Q: What does r2SCAN give for rock-salt vanadium carbide (Fm-3m, #225)?
A: The atomic volume is 8.9 Å³ per atom.
Measurements on it find a volume of 9.14 Å³/atom (diffraction).

Q: What does r2SCAN give for cadmium metastannate (R-3c, #167) (-2% (0001) biaxial strain)?
A: The atomic volume is 12.2 Å³ per atom.

Task: estimate the LDA result for ZrS2 (R-3m).
Answer: atomic volume 21.5 Å³ per atom

Q: What does SevenNet-l3i5 (machine-learned potential) give for ScAu6Bi (P4/mmm, #123) (remark: doubtful: it relaxed to a cell whose proportions differ from the given one's by over 8%)?
A: The atomic volume is 19.6 Å³ per atom.

Task: estimate the r2SCAN result for Hf3Ta2N5 (C2/m, #12) (+2.4% (001) biaxial strain).
Answer: atomic volume 11.5 Å³ per atom

Q: What does HSE06+D3(BJ) give for niobium tetrafluoride (I4/mmm, #139)?
A: The atomic volume is 13.4 Å³ per atom.

Task: estimate the PBEsol result for LiTaIrAl (F-43m, #216).
Answer: atomic volume 14.2 Å³ per atom

Q: What does PET-OMAD-S (machine-learned potential) give for Hf5Ir (Cmmm) (at 4 GPa)?
A: The atomic volume is 18.8 Å³ per atom.

Q: What does r2SCAN give for Ga4TaNb3O16 (C2)?
A: The atomic volume is 10.6 Å³ per atom.

Q: What does PBEsol give for TiRhPtCu (Pmmm) (at 6 GPa)?
A: The atomic volume is 13.3 Å³ per atom.

Q: What does vdW-DF-C09 give for ZrRuFePb (F-43m, #216)?
A: The atomic volume is 16.4 Å³ per atom.

Task: estimate the PBEsol result for YGaN2 (P3m1, #156).
Answer: atomic volume 14.5 Å³ per atom